Simulation summary

Q: What does N12 give for HfZrSe$_2$Te$_2$ [P$\bar{3}$m1] (+0.5% isotropic strain within the (0001) plane)?
A: The calculated band gap is 0.0 eV.

Task: estimate the BEEF-vdW result for Mn$_3$Pt$_7$ [C2/m] (spin-paired calculation) (remark: doubtful: it includes the strain energy of another functional's geometry).
Answer: energy relative to the ferromagnetic start 1252 meV per Mn atom

Task: estimate the PBEsol result for Y$_6$As$_5$S [C2/m] (+3% isotropic strain within the (001) plane).
Answer: volume 24 Å³/atom

Q: What does PET-OMat-S (machine-learned potential) give for Ga2AlP3 [Cm] (Cm order with 39% unlike pairs)?
A: The volume is 21 Å³/atom.

Task: estimate the r2SCAN result for andalusite (Al$_2$SiO$_5$).
Answer: longest distance from Al to its first shell of neighbours 2.072 Å

Q: What does HSE06 give for KTaO3 [Pm-3m] (-2% biaxial strain in the (110) plane)?
A: The calculated smallest direct gap is 4.072 eV, the energy relative to the unstrained cell is 14.86 meV/atom and the mean in-plane stress, positive in tension is -9.375 GPa.
As measured, unstrained KTaO3 (Pm-3m) has a smallest direct gap of 4.15 eV (295 K, spectroscopic ellipsometry).

Task: estimate the PET-OMat-S (machine-learned potential) result for In$_4$B$_3$P$_6$Sb [R3m].
Answer: formation energy 0.1 eV/atom

Q: What does TPSS give for CoPt$_3$GeSi$_3$ [Pm] (-1.6% isotropic strain within the (010) plane)?
A: The density of states within about 0.2 eV of the Fermi level is 0.277 states/eV per atom.